Computed values

At the MACE-MPA-0 (machine-learned potential) level, Pt2NI (P-4m2) shows a mean atomic volume of 19.3 A^3/atom.

According to DFT-PBE, sodalite-type Cd4Al6O12S has a mean atomic volume of 15.5 A^3/atom.

At the DFT-PBE level, YSc2N3 (Immm) (remark: without LO-TO splitting) shows an ω_max(Γ) of 534 cm-1.

According to rSCAN, LuSbP (C2) has a density of states within about 0.4 eV of the Fermi energy of 0.210 states/eV per atom.

At the DFT-r2SCAN level, Ta3Nb4N7 (C2/m) (at 6 GPa) shows a density of states within about 0.4 eV of the Fermi energy of 0.361 states/eV per atom.

According to rev-vdW-DF2, WReSe2Te2 (P-6m2) has a ΔH_f of -0.13 eV atom⁻¹.

At the DFT-PBEsol level, In2GeHfO7 (Cm) (-1.5% biaxial strain in the (001) plane) shows an E_strain of 4.358 meV/atom and an average of the two in-plane principal stresses (tension taken as positive) of -3.136 GPa.

At the DFT-PBE level, Al3Ga2N5 (R-3m) shows a hole effective mass (harmonic mean over directions) of 1.221 m_e.

At the DFT (LDA) level, CGSe (CuGaSe2) (Pmn21) shows a mean atomic volume of 21.2 A^3/atom. As measured, CuGaSe2 (I-42d) has a volume of 21.76 Å³/atom (293 K, diffraction).

At the DFT-PBEsol level, B2NP (P3m1) shows a bulk modulus B of 218 GPa.

According to SevenNet-l3i5 (machine-learned potential), tetragonal perovskite barium metatitanate (+0.8% uniaxial strain along [001]) has a mean atomic volume of 13.5 A^3/atom. In experiments on unstrained BaTiO3 (P4mm), the volume is 12.86 Å³/atom (diffraction).

At the PW91 level, CdMgTe2 (P3m1) shows a bulk modulus B of 36 GPa.

According to DFT (LDA), TaNbC2 (P-6m2) (+1.6% biaxial strain in the (0001) plane) has a lowest ω_opt(Γ) (< 0 if imaginary) of 206.1 cm-1.

According to HSE06@PBE, CdZnTe2 (P-4m2) (-0.8% uniaxial strain along [001]) has a calculated electronic band gap of 1.47 eV.

At the HSE06@PBE level, strontium gallium tantalate (Sr2GaTaO6) (I4/m) (-0.5% biaxial strain in the (001) plane) shows a calculated electronic band gap of 5.93 eV.

At the DFT (LDA) level, ZrMoSi4 (P2) (-1.6% uniaxial strain along [001]) shows a density of states within about 0.4 eV of the Fermi energy of 0.302 states/eV per atom, an E_strain of 3.380 meV/atom and a stress along the uniaxial loading direction (positive for tension) of -4.714 GPa.

According to DFT-PBEsol, Hf2Ti2CrC5 (R-3m) (-2% biaxial strain in the (0001) plane) has a relative change in the (0001) interplanar spacing of 1.269 %.

At the SevenNet-0+D3(BJ) (machine-learned potential) level, Cu2GaScO4 (P-3m1) shows a ΔH_f of -1.87 eV atom⁻¹.

At the GW (G0W0@PBE) level, aluminium antimonide (AlSb) (F-43m) shows a calculated E_g (direct) of 2.164 eV. Experimentally, AlSb (F-43m) has a smallest direct gap of 2.22 eV (single crystal, 300 K, p-type, electroreflectance).

According to DFT-PBEsol, HfGeO4 (I41/a) (+4.5% shear strain between [100] and [001]) (remark: doubtful) has a hole effective mass (harmonic mean over directions) of 1.307 m_e.

According to DFT-PBE, SbAlAs2 (P3m1) has a ΔH_f of 0.00 eV atom⁻¹.

According to MACE-MPA-0 (machine-learned potential), V4Ni4SnSi3 (P-43m) (-2.4% uniaxial strain along [111]) has an E_strain of 4.475 meV/atom and a stress along the uniaxial loading direction (positive for tension) of -4.120 GPa.

According to r2SCAN+SOC, CuAu-I-type Ga2SbAs (+1% biaxial strain in the (001) plane) has an E_strain of 1.680 meV/atom and an average of the two in-plane principal stresses (tension taken as positive) of 1.011 GPa.

At the DFT-PBE level, SnSiC2 (P-4m2) (remark: without LO-TO splitting) shows an ω_max(Γ) of 690 cm-1.